Ti2Mo2Cu in I4/mmm, tetragonal by DFT-PBEsol -> lowest zone-centre optic mode frequency (negative when imaginary) 130.9 cm⁻¹
ordered Zn0.5Cd0.5S0.25Se0.5Te0.25 in P1, triclinic by DFT-HSE06 -> calculated band gap Eg 1.91 eV
Hf2SnS3Te3 in P3m1, trigonal by rVV10 (remark: without LO-TO splitting) -> top zone-centre optical mode 285 cm⁻¹
lithium boronitride in P4_2/mnm, tetragonal by DFT-PBEsol -> average volume per atom 9.2 Å³ per atom; vs experiment: volume 9.45 Å³/atom (diffraction)
TiPtSi in P6_3mc, hexagonal by DFT-PBEsol -> average volume per atom 15.0 Å³ per atom
K2Li2SnTe4 in Fmm2, +2.4% biaxial strain in the (001) plane by DFT-r2SCAN (remark: without LO-TO splitting) -> top zone-centre optical mode 342 cm⁻¹
La2CF2 in P-3m1 by DFT-PBEsol -> directional harmonic mean hole mass ⟨1/mh*⟩⁻¹ 3.220 m₀
CSi3Ge4 in P3m1, trigonal by PBEsol+SOC (remark: doubtful: it includes the strain energy of another functional's geometry) -> heat of formation 0.29 eV atom⁻¹
LiRbKAs in F-43m, cubic by HSE12s -> calculated band gap Eg 0.31 eV
MoNb2N3 in Cm by DFT-PBEsol -> average volume per atom 10.4 Å³ per atom
MgZrTiO5 in Cmc2_1, orthorhombic, at 4 GPa by DFT-PBEsol (remark: without LO-TO splitting) -> top zone-centre optical mode 762 cm⁻¹
SnIn2Te4 in R-3m, rhombohedral by rVV10 -> heat of formation -0.25 eV atom⁻¹
Ir3Co in Pm-3m, cubic by rSCAN (remark: doubtful: a missing or small moment may come from starting with too little spin, or none) -> average volume per atom 13.3 Å³ per atom
MgTiPd2 in Fm-3m, cubic by DFT-HSE06 -> average volume per atom 15.6 Å³ per atom
AuIn2 in Fm-3m, cubic, -0.8% uniaxial strain along [111] by DFT-r2SCAN (remark: without LO-TO splitting) -> top zone-centre optical mode 120 cm⁻¹
Ca2PtSe in R-3m by vdW-DF-cx -> calculated lowest direct band-gap energy E_dir 1.005 eV
WPtAl in P4/nmm, tetragonal by EAM (force field) -> C44 56.16 GPa, Poisson's ratio (Voigt–Reuss–Hill average) 0.373, longitudinal sound velocity vl (polycrystalline) 3.626 km s⁻¹, vt (polycrystal) 1.633 km s⁻¹, Debye temperature (elastic) 217.6 K
ruthenium monoboride in I4_1md, tetragonal by PET-OMat-S (machine-learned potential) -> average volume per atom 10.2 Å³ per atom
LiFeF4 in Cmmm, orthorhombic, +0.8% uniaxial strain along [100] by MACE-MPA-0 (machine-learned potential) -> average volume per atom 12.1 Å³ per atom
K2Pd2PtTe4 in C2/m, monoclinic by PET-OMAD-S (machine-learned potential) (remark: doubtful: the cell and its end members may not have kept one structure) -> mixing energy relative to K2Pt3Te4 and K2Pd3Te4 in the Fmmm structure -0.820 meV/atom
MgZn2As2 in P-3m1, trigonal, on the lattice of MgZn2P2 by DFT-HSE06 -> calculated band gap Eg 0.80 eV
ScIr2In in P4/mmm, tetragonal by TPSS -> average volume per atom 16.6 Å³ per atom
Cs2YbCl4 in I4/mmm, tetragonal by DFT (LDA) -> average volume per atom 32.2 Å³ per atom
barium platinate in Cmcm, orthorhombic by DFT-PBEsol -> average volume per atom 13.4 Å³ per atom